- As₂SSeI₂ (space group Pmn2₁): DFT-LDA hole effective mass mh* harmonically averaged over directions 0.622 mₑ
- Al₂NP (space group P3m1): GGA-PBE ΔHf -0.68 eV/atom
- half-Heusler TiPtGe: GW (G₀W₀@PBE) calculated bandgap 1.23 eV
- Bi₂Te₂S, nanosheet, bilayer, 180° twist, Te on top of S: HSE06@PBE conduction band minimum below the vacuum level 4.36 eV
- GaSe, nanosheet: DFT-LDA ΔHf -0.52 eV/atom
- AlBSb₂ (space group P-4m2): GGA-PBE average volume per atom 24.0 A^3/atom
- Ge4S2TeSe (space group Pm), 2 + 2 superlattice: GGA-PBEsol average volume per atom 21.6 A^3/atom
- WSSe, nanosheet, bilayer, 180° twist, S on top of Se: PBE+D3(BJ) lattice parameter along the a axis 3.217 Å, mean distance to the closest neighbouring atom 2.454 Å, thickness excluding van der Waals radii 10.07 Å, vertical separation of the two layer centers 6.806 Å
- hcp Ir (space group P63/mmc): WC mean density of states in a window of roughly ±0.4 eV centred on EF 1.180 states/eV per atom
- HfSiO4 (space group Cmmm): GGA-PBEsol ΔHf -3.06 eV/atom [measured: HfSiO4 (I41/amd): formation enthalpy -2050 kJ/mol (powder, 298 K, drop solution calorimetry)]
- PdPtTe2Se2 (space group P3m1), 2 + 2 superlattice: SevenNet-l3i5 (machine-learned potential) (remark: doubtful: it relaxed to a cell whose proportions differ from the given one's by over 8%) average volume per atom 24.4 A^3/atom
- InS, nanosheet: PBE0@PBE ionization potential 7.28 eV